compound & symmetry & system & functional & remark & result & lab value \\
\hline
NbWSi$_4$ & Cmmm & - & GGA-PBEsol & - & bulk elastic modulus 208 GPa & - \\
TiNbC$_2$ & P4/mmm & - & PET-OMat-S (machine-learned potential) & - & cell volume per atom 11 Å³/atom & - \\
romarchite (SnO) & - & with +1.2% equibiaxial strain applied parallel to (001) & PBE+D3(BJ) & - & a 3.883 Å; c 4.719 Å & unstrained SnO (P4/nmm): a = 3.799, c = 4.841 Å (diffraction) \\
wurtzite SiC(10$\bar{1}$0) slab & - & 13.4 Å layer with hydrogen surface passivation & PBEsol+D3(BJ) & - & valence band maximum below the vacuum level 4.9 eV & - \\
ordered InTe$_{0.5}$Se$_{0.25}$S$_{0.25}$ & Cm & isolated sheet, thickness of 2 layers & rev-vdW-DF2 & doubtful & valence band maximum below the vacuum level 5.2 eV & - \\
ordered W$_{0.25}$Mo$_{0.75}$S$_2$ & Pmm2 & neutral Mo vacancy ($\mathrm{V_{Mo}}$) (site 3 of 3), 24-atom cell, μ$_i$ = μ$_i$(pure element) & MACE-MPA-0+D3(BJ) (machine-learned potential) & - & E$_{form}$ 5.2 eV & - \\
In & Im-3m & (111) surface, 10.7 Å film & SCAN & doubtful: it includes the strain energy of another functional's geometry & surface energy σ 0.3 J m-2 & In (I4/mmm): mean surface energy 0.63 J/m² (generally measured just below melting point) \\
ordered Mg$_{0.5}$Cd$_{0.5}$Se(100) slab & Pmn2$_1$ & 8.5-Å-thick slab & PBEsol+D3(BJ) & - & electron affinity (EA) 4.1 eV & - \\
RuCoSi$_2$ & P4/mmm & - & GGA-PBE & - & a 2.903 Å; c 5.570 Å; density 7.647 g/cm^3; mean NN distance 2.456 Å; shortest interatomic contact 2.431 Å & - \\
Ni3Sn & Pmmn & (100) surface, 10.5 Å film & GGA-PBE & doubtful: it includes the strain energy of another functional's geometry & surface energy σ 1.3 J m-2 & - \\
Mo$_6$PtAl & Pm$\bar{3}$ & - & GGA-PBE & - & average DOS within approximately ±0.4 eV of the Fermi level 0.687 states/eV per atom & - \\
Zr6FeS2 & P-62m & - & GGA-PBEsol & - & E$_f$ -0.8 eV atom⁻¹ & - \\
Ge-III & - & neutral H at an interstitial site ($\mathrm{H_{i}}$), 24-atom cell, μ$_i$ = μ$_i$(pure element) & GGA-PBE & - & E$_{form}$ 0.9 eV & - \\
HfTaSe4 & P-3m1 & S substituting for Se (next to 3 Hf), 1 in 16 & r2SCAN+D3(BJ) & - & a 3.610 Å; c 12.41 Å; average distance from the dopant site to its 3 nearest neighbors 2.512 Å; relative change in mean atomic volume -0.654 % & - \\
Bi$_2$Te$_3$ & R$\bar{3}$m & isolated sheet, 1L & PBE+D3(BJ) & - & m$_h$* (harmonic average over directions) 0.423 m0 & - \\
hcp Rh(11$\bar{2}$0) slab & P6$_3$/mmc & 8.2-Å-thick slab & rev-vdW-DF2 & - & average DOS within approximately ±0.2 eV of the Fermi level 1.590 states/eV per atom & - \\